Simulation summary

r2SCAN meta-GGA gives Cr6AlSi in Pm-3, cubic a ΔEf of 0.0 eV atom⁻¹.
r2SCAN+rVV10 gives Ba3SiP3 in Cmce, orthorhombic a ΔEf of -1.1 eV atom⁻¹.
r2SCAN+rVV10 gives CeNBr in P4/nmm, tetragonal a ΔEf of -2.0 eV atom⁻¹.
r2SCAN meta-GGA predicts that Na2PaNpO6 in P21/c has a ΔEf of -3.1 eV atom⁻¹.
r2SCAN meta-GGA predicts that ZrNiIr2 in P4/mmm has a ΔEf of -0.7 eV atom⁻¹.
r2SCAN meta-GGA gives Y2Zn4Ga3Al in P-4m2, tetragonal a ΔEf of -0.5 eV atom⁻¹.
r2SCAN meta-GGA predicts that KSmHP3O10 in P-1, triclinic has a ΔEf of -2.6 eV atom⁻¹.
r2SCAN+rVV10 predicts that Ba3LaLuS6 in R-3c, rhombohedral has a ΔEf of -2.5 eV atom⁻¹.
r2SCAN meta-GGA predicts that Sr2N2F in C2/c, monoclinic has a ΔEf of -1.7 eV atom⁻¹.
r2SCAN meta-GGA predicts that Rb4CdPu3O12 in Im-3m, cubic has a ΔEf of -2.4 eV atom⁻¹.
r2SCAN+rVV10 gives Cs4Tc6Se13 in C2/c a ΔEf of -0.9 eV atom⁻¹.
r2SCAN+U+rVV10 gives CsMnFe2Br8 in Cm, monoclinic a ΔEf of -1.0 eV atom⁻¹.
r2SCAN meta-GGA gives NaGaNb(PO4)3 in R3c, rhombohedral a ΔEf of -2.5 eV atom⁻¹.
r2SCAN meta-GGA predicts that ZrMoSi in Pmmn, orthorhombic has a ΔEf of -0.7 eV atom⁻¹.
r2SCAN+rVV10 gives Ag2PbZrCl8 in P-1 a ΔEf of -1.4 eV atom⁻¹.
r2SCAN+rVV10 gives NH4HCO2 in Pc a ΔEf of -0.8 eV atom⁻¹. Experiment gives it a formation enthalpy of -567.5 kJ/mol (quoted from a thermochemical compilation).